Calculated properties

r²SCAN+D3(BJ) run on Mg2Cd2Zn2Se3S3 [#1] finished: hole mass (harmonic mean over directions) = 0.430 m_e
HSE06 run on Y2BiO2 [#139], +3% uniaxial strain along [100] (remark: without LO-TO splitting) finished: highest zone-center phonon = 533 cm⁻¹
r2SCAN run on GaAl2N3 [#44] finished: transverse speed of sound in a polycrystal = 5.421 km/s, elastic Debye temperature = 811.9 K
HSE06+D3(BJ) run on Ti2SiPTe2 [P-4m2] finished: formation energy = -0.89 eV per atom
LDA run on tetragonal Fe2B finished: magnetic moment = 1.33 μB per atom; vs experiment: saturation moment per atom 1.28 μB (Al2Cu type, bulk magnetic measurements)
PET-OMat-S (machine-learned potential) run on HfAl5 [Cmmm], +1% uniaxial strain along [001] (remark: without LO-TO splitting) finished: highest zone-center phonon = 298 cm⁻¹
mBEEF run on Rh10SnPb [#12] finished: volume = 14.6 Å³ per atom
HSEsol run on chalcopyrite ZnGeAs2 finished: theoretical band gap = 1.11 eV; vs experiment: band gap 1.15 eV
vdW-DF2 run on Be2CuAlTe4 [I-42m] finished: lowest optical phonon at the zone centre (negative if imaginary) = 71.83 cm⁻¹
MACE-MPA-0 (machine-learned potential) run on BaAuGe3 [#107] finished: lowest optical phonon at the zone centre (negative if imaginary) = 68.24 cm⁻¹
r2SCAN run on TiNbSiC [#187] finished: resistivity from phonons at 300 K (in the basal plane) = 33.09 μΩ cm, resistivity from phonons at 300 K (along c) = 40.96 μΩ cm, electron-phonon coupling constant λ = 0.711, electrons' mean free path at 300 K = 3.984 nm
PBEsol run on Mg2ScWS6 [R3] finished: elastic Debye temperature = 387.0 K
LDA run on Sc3NiCu2 [#65], -3% biaxial strain in the (001) plane finished: density of states within about 0.2 eV of the Fermi level = 0.695 states/eV per atom
r2SCAN run on Mg2ZnCdS4 [#82] finished: density = 3.273 g/cm³, mean distance to the nearest neighbour = 2.399 Å, lattice constant a = 5.641 Å, lattice constant c = 11.31 Å, mean distance from the S site to its 4 nearest neighbours = 2.446 Å
r2SCAN run on Mn8CN [#225] finished: magnetic moment = 2.81 μB per atom
rev-vdW-DF2 run on Sc3RhNi2 [P4/mmm] finished: volume = 15.9 Å³ per atom
PET-OMAD-S+D3(BJ) (machine-learned potential) run on NiAs-type BaO [P63/mmc], +1% biaxial strain in the (10-10) plane finished: volume = 19.7 Å³ per atom
r2SCAN run on CuPO4 [#82] finished: formation energy = -1.56 eV per atom
HSE06 run on GeSi2 [#156], -2.4% uniaxial strain along [0001] finished: theoretical smallest direct gap = 1.588 eV
optB86b-vdW run on AcInF6 [#166], at 8 GPa finished: volume = 13.2 Å³ per atom
HSE06 run on NbAgIn2 [#123] finished: elastic Debye temperature = 304.9 K
HSE12s+SOC run on V3Mo5 [#123], at 8 GPa finished: theoretical band gap = 0.00 eV
HSE06 run on Zn6Se2Te3S [#1] (remark: doubtful: it includes the strain energy of another functional's geometry) finished: energy of mixing from Zn3SeTe2 and Zn3SeS2 in the Cc structure = 18.96 meV/atom
PBEsol+DMFT run on WPd3 [#194] finished: largest lasting moment of a d shell in the paramagnet = 0.000 μB, largest instantaneous moment of a d shell = 0.795 μB, mass enhancement of the quasiparticles = 1.019
WC run on KSrHgBi [#216] finished: formation energy = -0.60 eV per atom
r2SCAN run on RbScTe2 [#166], -0.5% uniaxial strain along [1-100] finished: mean transverse strain = 0.129 %
PET-OMAD-S (machine-learned potential) run on Mo3Au2 [#139], on the lattice of Ta3Au2 (remark: without LO-TO splitting) finished: highest zone-center phonon = 220 cm⁻¹
r2SCAN run on BeCd3STe3 [#156] finished: hole mass (harmonic mean over directions) = 0.292 m_e
PET-OMat-S (machine-learned potential) run on Hf4InSnN2 [#187] finished: formation energy = -1.06 eV per atom
r²SCAN+D3(BJ) run on hexagonal Sb2Te [P-3m1], -1.6% uniaxial strain along [1-100] finished: volume = 31.6 Å³ per atom
SevenNet-0+D3(BJ) (machine-learned potential) run on BaMgB2O5 [#5], +1% biaxial strain in the (100) plane (remark: without LO-TO splitting) finished: highest zone-center phonon = 1314 cm⁻¹
r2SCAN run on HgS [#136] finished: highest zone-centre vibration of the computed cell = 291.9 cm⁻¹